First-principles data

| Crystal | Space group | System | Method | Remark | Result | experiment |
|---|---|---|---|---|---|---|
| WNi5Al4 | P4/mmm | -1.5% biaxial strain in the (001) plane | PET-MAD-S 1.6 (machine-learned potential) | - | cell volume per atom 11.8 Å3/atom | - |
| VHf2TaSi4 | Pmmm | - | PBEsol | - | cell volume per atom 15.5 Å3/atom | - |
| Sb2B3N5 | I-4m2 | - | AM05 | doubtful: it includes the strain energy of another functional's geometry | ΔE$_f$ -0.15 eV per atom | - |
| ordered InGa$_{0.5}$Al$_{0.5}$O$_3$ | #8 | +1% (010) biaxial strain, out-of-plane dimension fixed | mBJ | - | effective mass of electrons 0.35 m_0 | - |
| C$_5$H$_{12}$Cl$_2$N$_4$OZn | #2 | - | r2SCAN+D3(BJ) | - | lattice parameter b 7.866 Å; c-axis length 8.953 Å; calculated density 1.811 g/cm3; mean nearest-neighbor separation 1.247 Å; shortest Zn–neighbor distance in the first coordination shell 1.962 Å; maximum distance from Zn to its first-shell neighbors 2.279 Å | a = 7.878, b = 7.895, c = 9.16 Å (single crystal, 100 K, single-crystal X-ray diffraction, on the paper's own axes) |
| MgCd$_3$Zn$_2$Se$_6$ | #156 | - | DSH | - | computed minimum direct energy gap 2.260 eV | - |
| BeCd3S2Te2 | R3m | - | MACE-MPA-0 (machine-learned potential) | - | bulk modulus 47 GPa | - |
| PdCuAuIn | #47 | 3 GPa | r2SCAN | - | cell volume per atom 15.7 Å3/atom | - |
| Zr$_{10}$PdPt | #12 | - | PET-OMAD-S (machine-learned potential) | - | modulus of rigidity (Hill average) 29.73 GPa; E$_{Hill}$ 80.52 GPa; isotropic Poisson ratio (VRH) 0.354; longitudinal sound velocity v$_l$ (polycrystalline) 4.015 km/s; polycrystalline transverse sound velocity 1.908 km/s; Θ$_D$ (elastic) 233.3 K | - |
| PdPtTi$_2$ | #6 | - | MACE-MPA-0 (machine-learned potential) | doubtful | ΔE$_f$ -0.75 eV per atom | - |
| Ru4CoPtAl6 | P4/mmm | - | PBEsol | - | ΔE$_f$ -0.72 eV per atom | - |
| Ag3GeS4 | Pmn21 | - | MACE-MPA-0 (machine-learned potential) | - | ΔE$_f$ -0.17 eV per atom | - |